DFT results

| Crystal | Symmetry | System | experimental value | Method | Average volume per atom [Å3/atom] |
|---|---|---|---|---|---|
| GaBP2 | P-4m2, no. 115 | +1% uniaxial strain along [001] | - | r2SCAN | 15.7 |
| davemaoite (CaSiO3) | Pm-3m, no. 221 | +1% uniaxial strain along [001] | unstrained CaSiO3 (P-1): volume = 13.26 Å³/atom (diffraction) | r2SCAN | 9.1 |
| Mg2Zn3Se4Te | R3m, no. 160 | - | - | r²SCAN+D3(BJ) | 25.0 |
| PtPdCo2 | Cmmm, no. 65 | - | - | EAM (force field) | 13.0 |